First-principles data

Task: estimate the PBEsol result for Mg5La (P4/mmm).
Answer: N(E) within ~0.2 eV of EF 0.522 states/eV per atom

Q: What does optB88-vdW give for LaRuPbSi (P2₁/m) (uniaxial [010] strain of +1%)?
A: The N(E) within ~0.2 eV of EF is 0.402 states/eV per atom.

Q: What does r2SCAN give for Mg₆AgGa₂ (P6̄2m) (fixed Mg₆CuGa₂ cell)?
A: The N(E) within ~0.2 eV of EF is 0.334 states/eV per atom.

Q: What does AM05 give for CsTlRuF₆ (F4̄3m)?
A: The N(E) within ~0.2 eV of EF is 0.907 states/eV per atom, the DOS spin polarization near EF is -100 % and the highest spin magnetic moment among all atomic sites is 1.523 Bohr magnetons.

Task: estimate the HSE06 result for CrMoAs₂ (Pmc2₁) (at a pressure of 4 GPa).
Answer: N(E) within ~0.2 eV of EF 0.385 states/eV per atom

Task: estimate the WC result for SmIr₃B (Pm3̄m) (biaxially strained by +1.5% in the (001) plane).
Answer: N(E) within ~0.2 eV of EF 1.840 states/eV per atom, DOS spin polarization near EF 71.03 % and highest spin magnetic moment among all atomic sites 5.233 Bohr magnetons

Task: estimate the HSE06 result for D0a Cu₃Ti.
Answer: N(E) within ~0.2 eV of EF 0.510 states/eV per atom

Task: estimate the r2SCAN result for Mn3Si (Pm-3n) (spins ferromagnetic).
Answer: N(E) within ~0.2 eV of EF 1.017 states/eV per atom, DOS spin polarization near EF 60.84 % and highest spin magnetic moment among all atomic sites 1.597 Bohr magnetons
Experimentally, Mn3Si (Fm-3m) has an ordered moment of 0.19 μB (single crystal, for Mn, single-crystal neutron diffraction).

Q: What does TM give for Zr₂Mn₃Ga (R3̄m) (at a pressure of 5 GPa)?
A: The N(E) within ~0.2 eV of EF is 0.912 states/eV per atom.

Task: estimate the HISS result for GdAu₂Si₂ (P4/nmm).
Answer: N(E) within ~0.2 eV of EF 0.215 states/eV per atom, DOS spin polarization near EF 4.55 % and highest spin magnetic moment among all atomic sites 7.099 Bohr magnetons

Task: estimate the PBEsol result for Li₄Zn₃ (I4/mmm) (fixed Ag₄Zn₃ cell).
Answer: N(E) within ~0.2 eV of EF 0.362 states/eV per atom

Q: What does r2SCAN+rVV10 give for MoSn₂S₄Se₂ (C2/m)?
A: The N(E) within ~0.2 eV of EF is 0.191 states/eV per atom, the DOS spin polarization near EF is 65.52 % and the highest spin magnetic moment among all atomic sites is 1.644 Bohr magnetons.

Q: What does PBEsol give for Y3GeN (Pm-3m)?
A: The N(E) within ~0.2 eV of EF is 0.554 states/eV per atom.

Q: What does LDA (VWN) give for Zr2Te (P63/mmc) (on the lattice of Ti2Te)?
A: The N(E) within ~0.2 eV of EF is 0.441 states/eV per atom.

Q: What does WC+SOC give for Sc3Ga (Pm-3m)?
A: The N(E) within ~0.2 eV of EF is 1.545 states/eV per atom and the avg. Fermi velocity vF is 2.022 10⁵ m/s.

Q: What does PBEsol give for V₈Mo (I4/mmm)?
A: The N(E) within ~0.2 eV of EF is 1.480 states/eV per atom.

Q: What does LDA give for KBi₂ (Fd3̄m) (remark: doubtful: the k-mesh, or the interpolation on it, may be too coarse)?
A: The N(E) within ~0.2 eV of EF is 0.301 states/eV per atom.

Task: estimate the r2SCAN result for Zr₃Pd₂NiAl₃ (P6̄2m) (uniaxial [112̄0] strain of -0.5%).
Answer: N(E) within ~0.2 eV of EF 0.413 states/eV per atom, E(ε) − E(0) 0.275 meV atom⁻¹ and stress along the uniaxial loading direction (positive for tension) -0.630 GPa

Task: estimate the PBEsol result for HfMnIr (Imma).
Answer: N(E) within ~0.2 eV of EF 0.894 states/eV per atom and highest spin magnetic moment among all atomic sites 2.106 Bohr magnetons

Q: What does LDA give for NbZn2Co (P4/mmm)?
A: The N(E) within ~0.2 eV of EF is 0.800 states/eV per atom and the avg. Fermi velocity vF is 3.833 10⁵ m/s.

Task: estimate the HISS+SOC result for NbAl₈ (I4/mmm).
Answer: N(E) within ~0.2 eV of EF 0.419 states/eV per atom

Q: What does LDA give for YZnGa (P63/mmc)?
A: The N(E) within ~0.2 eV of EF is 0.462 states/eV per atom.

Task: estimate the SCAN result for ordered Sr₀.₅Ca₀.₅Se₂ (C2/m).
Answer: N(E) within ~0.2 eV of EF 0.424 states/eV per atom

Task: estimate the GFN1-xTB (tight binding) result for ZrS (P4/nmm) (-1.5% biaxial strain in the (110) plane).
Answer: N(E) within ~0.2 eV of EF 3.651 states/eV per atom, avg. Fermi velocity vF 0.829 10⁵ m/s and average of the two in-plane principal stresses (tension taken as positive) -2.001 GPa